Simulation summary

Sr6Te2S3Se (space group C2) was studied in r2SCAN, where its average distance from S to its 6 nearest neighbors equals 3.099 Å and its average distance from Te to its 6 nearest neighbors equals 3.253 Å.
Ru2Pt (space group C2/c) was studied in HSE06, where its calculated band-gap energy equals 0.0 eV.
Within LDA, MgCd3S2TeSe (space group Cm) is found to have a V/N of 27 Å^3/atom.
Ba2Ag2S2Se (space group C2/m) (+1.5% biaxial strain parallel to (001)) was studied in HSE06, where its V/N equals 30 Å^3/atom.
TaRu4Al3 (space group P4/mmm) was studied in PBEsol (remark: without LO-TO splitting), where its highest-frequency Γ mode without LO–TO splitting equals 352 cm^-1.
CsCl-type rhodium aluminide (under uniaxial strain of -1% in the [110] direction) was studied in PBEsol, where its lowest optical phonon frequency at Γ (imaginary shown as negative) equals 282.4 cm^-1.
Nb2VCN2 (space group Cm) was studied in PBEsol+DMFT, where its long-time d-shell moment in the paramagnet (maximum over sites) equals 0.208 Bohr magnetons, its highest instantaneous on-site magnetic moment of the d electrons equals 1.714 Bohr magnetons and its m*/m_band equals 1.177.
solid hydrogen peroxide (HO) (+2.4% biaxial strain parallel to (110), zero out-of-plane strain) was studied in PET-OMat-S+D3(BJ) (machine-learned potential) (remark: without LO-TO splitting), where its highest-frequency Γ mode without LO–TO splitting equals 3170 cm^-1.
Within PBEsol, Li2InGaSe4 (space group I-4) (at 3 GPa) is found to have a lowest optical phonon frequency at Γ (imaginary shown as negative) of 53.36 cm^-1, a direction-averaged optical dielectric constant of 6.170, a direction-averaged n(0) of 2.484 and a birefringence (ne − no) of 0.070.
Lu2ScSn3O6 (space group C2/m) was studied in r2SCAN, where its calculated band-gap energy equals 0.0 eV.
Mo4GaC2As (space group P-6m2) (same cell size and shape as V4GaC2As) was studied in PBEsol, where its phonon contribution to the basal-plane electrical resistivity at 300 K equals 31.09 μΩ-cm, its phonon-induced electrical resistivity in the c direction at 300 K equals 74.15 μΩ-cm, its EPC constant λ equals 1.132 and its average distance an electron travels between collisions at 300 K equals 2.432 nm.
Within r2SCAN, MnPt8 (space group I4/mmm) (shear strain of +4.5% between the [100] and [001] directions) is found to have a density of states within about 0.2 eV of the Fermi energy of 0.956 states/eV per atom, a spin polarization near EF of 14.83 %, a max. atomic spin moment ms of 4.113 Bohr magnetons, a total energy per atom referenced to zero strain of 10.46 meV per atom and a shear stress of 4.893 GPa.
cubic Laves phase TaCr2 (under uniaxial strain of -2% in the [111] direction) was studied in PBEsol (remark: without LO-TO splitting), where its highest-frequency Γ mode without LO–TO splitting equals 426 cm^-1.
Cs3Li3Bi2 (space group R-3m) was studied in MACE-MPA-0 (machine-learned potential), where its bulk modulus B equals 11 GPa.
Within r2SCAN, YCa2SbO6 (space group R3) is found to have a mh* (harmonic average over directions) of 3.129 m0.
Within PBEsol, Cd4SO3 (space group P63mc) is found to have a formation energy per atom of -0.9 eV per atom.
ordered Mg0.5Zn0.5O (space group Pmc21) was studied in HSE06, where its calculated min. direct gap equals 3.845 eV. In the lab, Mg0.5Zn0.5O (alloy, P63mc) shows a band gap of 4.5 eV (film).
Within PBEsol, K2ThCu2S4 (space group C2/m) (+0.5% biaxial strain parallel to (100)) (remark: doubtful) is found to have a total (electronic + ionic) dielectric constant of 12.
Within HSE06, GaAl2BN4 (space group P3m1) is found to have a calculated band-gap energy of 4.9 eV.
Within WC, Pt7Te (space group Fm-3m) is found to have a calculated band-gap energy of 0.0 eV.
CaHfN2 (space group I-42d) was studied in AM05, where its mh* (harmonic average over directions) equals 1.298 m0.
Within PBEsol, MgAu2S4 (space group I41/a) is found to have a V/N of 19 Å^3/atom.
Within MS0, ordered Mg0.5Hg0.5O (space group R-3m) (under 16 GPa) is found to have a calculated min. direct gap of 2.427 eV.
SrVF6 (space group R-3m) was studied in SevenNet-l3i5+D3(BJ) (machine-learned potential) (remark: without LO-TO splitting), where its highest-frequency Γ mode without LO–TO splitting equals 584 cm^-1.
Within PBEsol, zinc-blende Si0.5Ge0.5 (shear strain of +3.6% between the [001] and [110] directions) (remark: without LO-TO splitting) is found to have a highest-frequency Γ mode without LO–TO splitting of 412 cm^-1. Experimentally, Si0.5Ge0.5 (diamond-type random alloy, Fd-3m) has a highest zone-centre phonon of 490 cm⁻¹ (film, 300 K, Raman scattering).
Sr4SnP (space group P4/mmm) was studied in PET-MAD-S 1.6 (machine-learned potential), where its lowest optical phonon frequency at Γ (imaginary shown as negative) equals 38.52 cm^-1.
Sc4ZnCd3Sn4 (space group Imm2) was studied in PBEsol, where its formation energy per atom equals -0.4 eV per atom.
ZrTe2 (zirconium(IV) telluride) (space group R-3m) was studied in LDA, where its V/N equals 29 Å^3/atom.
MnCoNi10 (space group C2/m) was studied in MEAM (force field), where its transverse wave speed cT in a polycrystalline solid equals 3.119 km/s and its Debye temperature ΘD from the average sound velocity equals 465.6 K.
Within LDA, CuCd2GaS4 (space group I-4) (remark: without LO-TO splitting) is found to have a highest-frequency Γ mode without LO–TO splitting of 355 cm^-1.
Within HSE06+BSE, BaMg2As2O8 (space group R-3) (under 6 GPa) is found to have a binding energy of the first direct exciton of 0.783 eV, an optical gap (lowest bright exciton) of 4.984 eV and an index of refraction at 589 nm (excitons included) of 1.851.
Within HSE06, Pt3InSb (space group P-6m2) (remark: without LO-TO splitting) is found to have a highest-frequency Γ mode without LO–TO splitting of 212 cm^-1.